{"formula": "GaInMg6Sr", "sg": "P4mm, tetragonal", "xc": "PET-OMat-S (machine-learned potential)", "average volume per atom [Å³/atom]": 25.0}
{"formula": "PdPtBa4", "sg": "C2/m, monoclinic", "xc": "PET-OMat-S (machine-learned potential)", "average volume per atom [Å³/atom]": 47.3}
{"formula": "SrGaP", "sg": "P3m1", "xc": "PET-OMat-S+D3(BJ) (machine-learned potential)", "average volume per atom [Å³/atom]": 23.8}
{"formula": "orthorhombic tridymite (SiO2)", "sg": "C2221, orthorhombic", "case": "ε_biax = +0.5% in the (001) plane", "measured": "unstrained SiO2 (C2221): volume = 15.08 Å³/atom (diffraction)", "xc": "DFT-PBEsol", "average volume per atom [Å³/atom]": 15.4}
{"formula": "beta-NaFeO2-type MgSiN2", "case": "ε_biax = +2.25% in the (100) plane", "xc": "DFT (LDA)", "average volume per atom [Å³/atom]": 10.7}
{"formula": "W5Mo3", "sg": "P4/mmm", "xc": "EAM (force field)", "average volume per atom [Å³/atom]": 15.9}
{"formula": "SrAu4As2", "sg": "R-3m, rhombohedral", "xc": "MACE-MPA-0 (machine-learned potential)", "average volume per atom [Å³/atom]": 21.5}
{"formula": "NiPt2Co", "sg": "P-1, triclinic", "xc": "DFT-PBEsol", "average volume per atom [Å³/atom]": 13.1}